Calculated properties

| formula | symmetry | case | functional | average volume per atom [Å3/atom] | lab value |
|---|---|---|---|---|---|
| InZr₂S₃ | P3̄m1 | at a pressure of 1 GPa | DFT (LDA) | 19.8 | - |
| Ni₈CoFe₂Mn | P4/mmm | - | DFT-PBE | 11.2 | - |
| GeTi₃O₈ | Immm | - | PET-OMAD-S+D3(BJ) (machine-learned potential) | 10.0 | - |
| stannite Cu2CdSnS4 | I-42m | - | DFT-PBEsol | 20.7 | - |
| ZrSiC₂ | P6₃mc | (0001) in-plane biaxial strain of -1% | PET-OMAD-S (machine-learned potential) | 13.1 | - |
| MgSiO3 | C2/m | +0.75% uniaxial strain along [010] | DFT-PBE | 10.4 | unstrained MgSiO3 (Pbca): volume = 10.40 Å³/atom (diffraction) |
| WSiC2 | P-4m2 | - | DFT (LDA) | 11.4 | - |
| GaB₃P₄ | P4̄3m | - | GFN1-xTB (tight binding) | 14.6 | - |